Simulation summary

According to PET-MAD-S 1.6 (machine-learned potential), Zr6RuRh in I4/mmm (-3.6% biaxial strain in the (001) plane) has a volume of 20.1 Å³ per atom.
At the r²SCAN level, hexagonal Cr$_4$MoN$_3$ (chromium molybdenum nitride) in P6$_3$/mmc, No. 194 shows a volume of 10.6 Å³ per atom.
According to PBEsol, rhombohedral Mg$_2$BiSbO$_6$ in R$\bar{3}$, No. 148 has a volume of 12.7 Å³ per atom.
At the PBEsol level, TiNb3B4 in Pmm2 shows a volume of 11.0 Å³ per atom.
According to MACE-MPA-0 (machine-learned potential), tetragonal Pb$_2$VO$_4$ (lead vanadium oxide) in I4/mmm, No. 139 has a volume of 14.3 Å³ per atom.
According to SevenNet-0 (machine-learned potential), tetragonal intermetallic TaPd$_7$ in I4/mmm, No. 139 (+3% biaxial strain in the (110) plane) has a volume of 16.0 Å³ per atom.
At the r²SCAN level, tetragonal In$_2$Ga$_2$PSb$_3$ in P$\bar{4}$m2, No. 115 shows a volume of 29.6 Å³ per atom.
According to r²SCAN, tetragonal intermetallic MnCo$_2$Ni$_9$ in P4/mmm, No. 123 has a volume of 10.8 Å³ per atom.
According to PBEsol, monoclinic intermetallic Ir$_2$Pt$_2$Cu$_3$ in C2/m, No. 12 has a volume of 13.4 Å³ per atom.
According to HSE06, monoclinic Cs$_2$YbBrCl$_3$ in C2/m, No. 12 has a volume of 37.6 Å³ per atom.
According to PBEsol, InGa4Sb5 in Cm has a volume of 29.7 Å³ per atom.
In the lab, Mn2Au5 (C2/m) shows a volume of 16.67 Å³/atom (diffraction). According to PBEsol, Mn2Au5 in C2/m (spins alternating (010) planes) has a volume of 16.5 Å³ per atom.
According to PET-OMat-S (machine-learned potential), CeNiSi in P63/mmc has a volume of 18.7 Å³ per atom.
According to PBEsol, orthorhombic intermetallic CoNi$_3$Al$_2$ in Pmmm, No. 47 (spins parallel) has a volume of 11.3 Å³ per atom.
At the BEEF-vdW level, tetragonal intermetallic In$_9$GaPb$_2$ in P4/mmm, No. 123 (+1% biaxial strain in the (010) plane) shows a volume of 29.4 Å³ per atom.
According to GFN1-xTB (tight binding), orthorhombic intermetallic Ru$_7$Pt in Fmm2, No. 42 (-1% uniaxial strain along [010]) has a volume of 14.4 Å³ per atom.
At the PBEsol level, orthorhombic Ba$_3$ZrTi$_2$O$_9$ (barium zirconium titanium oxide) in Cmmm, No. 65 (at 6 GPa) shows a volume of 12.9 Å³ per atom.
At the PBEsol level, tetragonal intermetallic Ta$_8$Mo in I4/mmm, No. 139 shows a volume of 17.4 Å³ per atom.
At the EAM (force field) level, Pd8Ni3Pt in P1 (+1.6% uniaxial strain along [100]) shows a volume of 14.0 Å³ per atom.
According to PET-OMat-S (machine-learned potential), stannite-type Cu$_2$ZnSiTe$_4$ (+1.5% biaxial strain in the (110) plane) has a volume of 27.8 Å³ per atom.
At the PBEsol level, IrAl2BiO8 in Cmmm (remark: doubtful) shows a volume of 10.6 Å³ per atom.
At the WC level, trigonal intermetallic GaAl$_2$Bi$_3$ in P3m1, No. 156 shows a volume of 32.5 Å³ per atom.
According to PBEsol, hexagonal intermetallic Sr$_3$Mg$_3$In$_2$Ga in P$\bar{6}$2m, No. 189 has a volume of 28.7 Å³ per atom.
According to r²SCAN, tetragonal Ti$_2$Fe$_2$Rh$_2$GaAl in P$\bar{4}$m2, No. 115 has a volume of 13.0 Å³ per atom.